Simulation summary

MgCd3Sn2O6 (Pm, No. 6) by r2SCAN+D3(BJ) (remark: doubtful) => a-axis length 6.576 Å
InSbO3 (R3m, No. 160), substitutional lead on the antimony site, substitution level 1/7 by hybrid DFT (HSE06) => a-axis length 5.954 Å, lattice parameter c 7.739 Å, average nearest-neighbor distance at the 3-coordinate dopant site 2.168 Å, volumetric strain based on volume per atom -0.022 %
Ba3Y4O9 (R3), La substituting for Ba (site 3 of 3), 11.1% La by hybrid DFT (HSE06) => a-axis length 6.062 Å, lattice parameter c 25.48 Å, average nearest-neighbor distance at the 3-coordinate dopant site 2.445 Å, volumetric strain based on volume per atom -0.328 %
V2Ru3Ir3 (Pm, No. 6) by DFT (r2SCAN) => a-axis length 5.411 Å, lattice constant b 4.280 Å, lattice parameter c 5.420 Å
beta-Sr2SiO4 (P21/c) by hybrid DFT (HSE06) => a-axis length 5.694 Å, lattice constant b 7.086 Å, lattice parameter c 11.01 Å, conventional unit cell angle β 117.7 degrees; vs lab value: a = 5.661, b = 7.081 Å (298 K, synchrotron powder X-ray diffraction, on the paper's own axes)
NpPt (Cmcm, No. 63) by DFT-PBEsol => a-axis length 3.910 Å, lattice constant b 10.29 Å, lattice parameter c 4.234 Å, crystallographic density D_x 16.85 g/cm³, average nearest-neighbor distance 2.784 Å, shortest interatomic distance 2.784 Å
HfAuAg (I4mm) by DFT (r2SCAN) => a-axis length 3.536 Å, lattice parameter c 8.797 Å
Sc10Sb3Te3 (P-62m, No. 189), substitutional chlorine on the tellurium site, substitution level 1/6 by DFT (r2SCAN) => a-axis length 8.488 Å, lattice parameter c 5.809 Å, average nearest-neighbor distance at the 11-coordinate dopant site 3.184 Å, volumetric strain based on volume per atom -0.466 %
SrMg2N2 (P4mm, No. 99), substitutional copper on the magnesium site, x_Cu = 8.33% by DFT (r2SCAN) => a-axis length 3.761 Å, lattice parameter c 5.710 Å, average nearest-neighbor distance at the 4-coordinate dopant site 2.253 Å, volumetric strain based on volume per atom -0.672 %
LaYSeS (R3m, No. 160), substitutional hafnium on the yttrium site, substitution level 1/7 by DFT (r2SCAN) => a-axis length 4.066 Å, lattice parameter c 20.40 Å, average nearest-neighbor distance at the 6-coordinate dopant site 2.733 Å, volumetric strain based on volume per atom -1.435 %
VZn7 (Fm-3m), Ga substituting for Zn (next to 12 Zn), 1 in 28 by DFT (r2SCAN) (remark: doubtful) => a-axis length 7.699 Å, average nearest-neighbor distance at the 12-coordinate dopant site 2.745 Å, volumetric strain based on volume per atom 2.344 %
CsNaPH (P3m1, No. 156), substitutional germanium on the phosphorus site, x_Ge = 25% by DFT (r2SCAN) => a-axis length 5.131 Å, lattice parameter c 5.000 Å, volumetric strain based on volume per atom 4.214 %